DFT results

## Fe2PtPd [P4/mmm], +2.4% biaxial strain in the (001) plane
DFT (r2SCAN) results
remark: without LO-TO splitting
highest phonon wavenumber at q = 0 (without LO–TO splitting): 239 1/cm

## ordered PdIn₀.₅Al₀.₅ [P4/mmm]
DFT (PBEsol) results
remark: without LO-TO splitting
highest phonon wavenumber at q = 0 (without LO–TO splitting): 286 1/cm

## Ag₅Fe₄ [I4/mmm], same cell size and shape as Fe₄Pt₅
DFT (r2SCAN) results
remark: without LO-TO splitting
highest phonon wavenumber at q = 0 (without LO–TO splitting): 302 1/cm

## Ta2NbSn2 [P4/mbm]
hybrid DFT (HSE06) results
remark: without LO-TO splitting
highest phonon wavenumber at q = 0 (without LO–TO splitting): 256 1/cm

## yttrium disilicate [Fd-3m]
DFT (PBEsol) results
remark: without LO-TO splitting
highest phonon wavenumber at q = 0 (without LO–TO splitting): 757 1/cm

## ordered Sn₀.₅Ge₀.₂₅Si₀.₂₅ [P-4m2]
GFN1-xTB (tight binding) results
remark: without LO-TO splitting
highest phonon wavenumber at q = 0 (without LO–TO splitting): 339 1/cm

## NiAs-type barium oxide
PET-OMat-S (machine-learned potential) results
remark: without LO-TO splitting
highest phonon wavenumber at q = 0 (without LO–TO splitting): 410 1/cm
lab value: BaO (Fm-3m): highest zone-centre phonon 146 cm⁻¹ (infrared TO mode)

## fergusonite lutetium tantalate [C2/c], biaxially strained by -2.4% in the (001) plane, cell otherwise fixed
DFT (PBEsol) results
remark: without LO-TO splitting
highest phonon wavenumber at q = 0 (without LO–TO splitting): 840 1/cm

## Al₃CuRh₂ [Cmmm]
DFT (r2SCAN) results
remark: without LO-TO splitting
highest phonon wavenumber at q = 0 (without LO–TO splitting): 354 1/cm

## Ga₄Pb₃BaO₁₀ [P1]
SevenNet-0 (machine-learned potential) results
remark: without LO-TO splitting
highest phonon wavenumber at q = 0 (without LO–TO splitting): 742 1/cm

## AlZnNi₃Ca [P2/m], -0.5% axial strain in the [100] direction
DFT (r2SCAN) results
remark: without LO-TO splitting
highest phonon wavenumber at q = 0 (without LO–TO splitting): 367 1/cm

## PtBaSe [P6₃/mmc]
DFT (PBEsol) results
remark: without LO-TO splitting
highest phonon wavenumber at q = 0 (without LO–TO splitting): 127 1/cm

## Zn₂Pt₂Ba [I4/mmm]
DFT (PBEsol) results
remark: without LO-TO splitting
highest phonon wavenumber at q = 0 (without LO–TO splitting): 173 1/cm

## TiRb₂Cl₄Br₂ [I4/mmm]
DFT (r2SCAN) results
remark: without LO-TO splitting
highest phonon wavenumber at q = 0 (without LO–TO splitting): 333 1/cm

## Ga₃InN₃As [P3m1]
DFT (PBEsol) results
remark: without LO-TO splitting
highest phonon wavenumber at q = 0 (without LO–TO splitting): 618 1/cm

## Al₅Nb₃ [Fmm2]
MACE-MPA-0 (machine-learned potential) results
remark: without LO-TO splitting
highest phonon wavenumber at q = 0 (without LO–TO splitting): 311 1/cm

## CuZnP [P-62m]
PET-OMAD-S (machine-learned potential) results
remark: without LO-TO splitting
highest phonon wavenumber at q = 0 (without LO–TO splitting): 349 1/cm

## InAgZr₂ [P4/mmm]
hybrid DFT (HSE06) results
remark: without LO-TO splitting
highest phonon wavenumber at q = 0 (without LO–TO splitting): 179 1/cm

## TiW₃NbC₅ [P3m1]
DFT (PBEsol) results
remark: without LO-TO splitting
highest phonon wavenumber at q = 0 (without LO–TO splitting): 731 1/cm

## TlPd₇ [I4/mmm]
GFN1-xTB (tight binding) results
remark: without LO-TO splitting
highest phonon wavenumber at q = 0 (without LO–TO splitting): 172 1/cm

## CrReB₂ [Amm2]
HISS results
remark: without LO-TO splitting
highest phonon wavenumber at q = 0 (without LO–TO splitting): 825 1/cm

## ZnPt₂Y [P4/mmm]
DFT (PBEsol) results
remark: without LO-TO splitting
highest phonon wavenumber at q = 0 (without LO–TO splitting): 212 1/cm

## AgYP [P-6m2]
SevenNet-0 (machine-learned potential) results
remark: without LO-TO splitting
highest phonon wavenumber at q = 0 (without LO–TO splitting): 237 1/cm

## Zn₂HgMg₂S₅ [R3m]
hybrid DFT (HSE06) results
remark: without LO-TO splitting
highest phonon wavenumber at q = 0 (without LO–TO splitting): 392 1/cm